Computed values

[DFT-r2SCAN] Mg₂La₃Al₇ (space group R3̄m), neutral La vacancy (20-fold site), 48-atom cell, chemical potentials of the pure elements: defect formation enthalpy ΔHf = 2.22 eV
[DFT-PBEsol] Sc₂Hf₂N₃ (001) (space group C2/m), 10.8 Å thin film: electron work function = 3.06 eV
[AM05] FeSi-type PtAl, Mg dopant on an Al site, on 1 of 16 sublattice sites: near-Fermi-level density of states (DOS, window half-width ≈ 0.4 eV) = 0.283 states/eV per atom
[HSE06+D3(BJ)] Ni₂CuTe₄S₂ (space group Cm) (remark: doubtful: the cell and its end members may not have kept one structure): enthalpy of mixing ΔH_mix from the C2/m end members Ni₂CuTe₆ and Ni₂CuS₆ = 35.93 meV atom⁻¹
[DFT-r2SCAN] Y4N2Te3 (space group C2/m), (010) surface, 4.0 Å film: average nearest-neighbour interatomic distance = 2.405 angstrom, vertical distance between the film's topmost and bottommost nuclei = 4.009 angstrom, min. internuclear distance = 2.110 angstrom
[DFT-r2SCAN] ScZrRuAg (110) (space group P4mm), 9.0 Å thin film: electron work function = 3.91 eV
[DFT (LDA)] SrMg₂Bi₂ (space group P1̄): calculated energy gap between occupied and unoccupied states = 0.000 eV
[DFT (LDA)] K₂PtAs₂ (100) (space group Cmcm), 6.3 Å thin film (remark: doubtful: it includes the strain energy of another functional's geometry): E_surf = 0.26 J/m²
[DFT-r2SCAN] Sr₂ZnNAs (space group P2₁/m): harmonic average of the effective mass of holes over crystal directions = 0.249 m_e
[DFT-r2SCAN] Cd₂HgSSe₂ (010) (space group Cmc2₁), 11.0 Å thin film: E_surf = 0.28 J/m²
[DFT-PBEsol] KReBr6 (space group R-3), Mn substituting for Re, 1 in 4 (remark: doubtful): total spin magnetic moment of the cell = 8.002 μ_B, highest spin magnetic moment among all atomic sites = 2.947 μ_B
[DFT-PBEsol] Ti₆CuAlGa (space group P6̄): atomic volume = 15.8 Å³ per atom
[DFT-r2SCAN] CrPd₃Au (001) (space group C2/c), 6.8 Å thin film (remark: not the ground state): electron work function = 4.98 eV
[TASK] SrCaNI (space group P6̄m2), S dopant on an I site (next to 6 Ca), on 1 of 8 sublattice sites: total spin magnetic moment of the cell = 1 μ_B, highest spin magnetic moment among all atomic sites = 0.250 μ_B
[DFT-PBEsol] CoPdAu₂In (space group P3m1): near-Fermi-level density of states (DOS, window half-width ≈ 0.4 eV) = 0.948 states/eV per atom, highest spin magnetic moment among all atomic sites = 1.888 μ_B
[DFT-PBEsol] A-site-ordered perovskite LaCr₄Cu₃O₁₂: near-Fermi-level density of states (DOS, window half-width ≈ 0.4 eV) = 0.433 states/eV per atom, spin polarisation near the Fermi level = 66.11 %, highest spin magnetic moment among all atomic sites = 1.760 μ_B; vs expt.: ordered moment = 1.6 μB (for Cr, 5 K, neutron powder diffraction)